We ran r2SCAN on cubic PtAlSi (F-43m) (at the lattice parameters of PtGaSi) and found that its mean distance to the nearest neighbour is 2.532 Å and its mean distance from the Al site to its 4 nearest neighbours is 2.532 Å. When cubic spinel cadmium indium oxide is calculated with r2SCAN (remark: without LO-TO splitting), the top optical phonon is 602 cm⁻¹. When orthorhombic magnesium metasilicate (Ibam) ([001], [010] shear strain component = +1.12%) is calculated with r2SCAN (remark: without LO-TO splitting), the top optical phonon is 1123 cm⁻¹. In experiments on unstrained MgSiO3 (R-3), the highest zone-centre phonon is 802 cm⁻¹ (powder, 293 K, Raman spectroscopy). When orthorhombic Nb₂ZnGa₅ (Cmmm) is calculated with PET-MAD-S 1.6 (machine-learned potential), the bulk modulus is 114 GPa. We ran HSE06 on cubic perovskite barium zirconium trisulfide and found that its calculated band gap is 1.19 eV. Experiment gives BaZrS3 (distorted perovskite, Pnma) a band gap of 1.85 eV (ceramic, optical measurement). We ran r2SCAN on hexagonal SrIn₅ (P6/mmm) ([11-20], [0001] shear strain component = +3.38%) and found that its mean distance to the nearest neighbour is 3.152 Å, its shortest distance from In to its first shell of neighbours is 3.005 Å and its longest distance from In to its first shell of neighbours is 3.934 Å. We ran r2SCAN on B19 TiPt (Pmma) (+3% uniaxial strain along [001]) and found that its lowest optical phonon at the zone centre (negative if imaginary) is 65.87 cm⁻¹. We ran r2SCAN on triclinic ZnGa₂SeSTe₂ (P1) (-1% (100) biaxial strain) (remark: without LO-TO splitting) and found that its top optical phonon is 324 cm⁻¹. When tetragonal ordered Zr₀.₅Ti₀.₅ZnSi₂ (P4mm) is calculated with PET-OMAD-S (machine-learned potential) (remark: without LO-TO splitting), the top optical phonon is 371 cm⁻¹. We ran LDA on hexagonal Be₂Ru (P6₃/mmc) and found that its density of states within about 0.4 eV of the Fermi level is 0.603 states/eV per atom. When orthorhombic CaAg (Cmcm) is calculated with PBEsol, the density of states within about 0.2 eV of the Fermi level is 0.568 states/eV per atom, the mean Fermi velocity is 5.244 10⁵ m/s, the Drude plasma energy (mean over directions) is 4.938 eV and the resistivity times mean free path, ρλ (mean over directions) is 13.39 10⁻¹⁶ Ω m². We ran LDA on AgMnO2 (C2/m) (remark: not the ground state) and found that its density of states within about 0.2 eV of the Fermi level is 0.188 states/eV per atom, its mean Fermi velocity is 2.068 10⁵ m/s, its spin polarisation near the Fermi level is 10.38 % and its largest spin moment on one atom is 3.120 μB.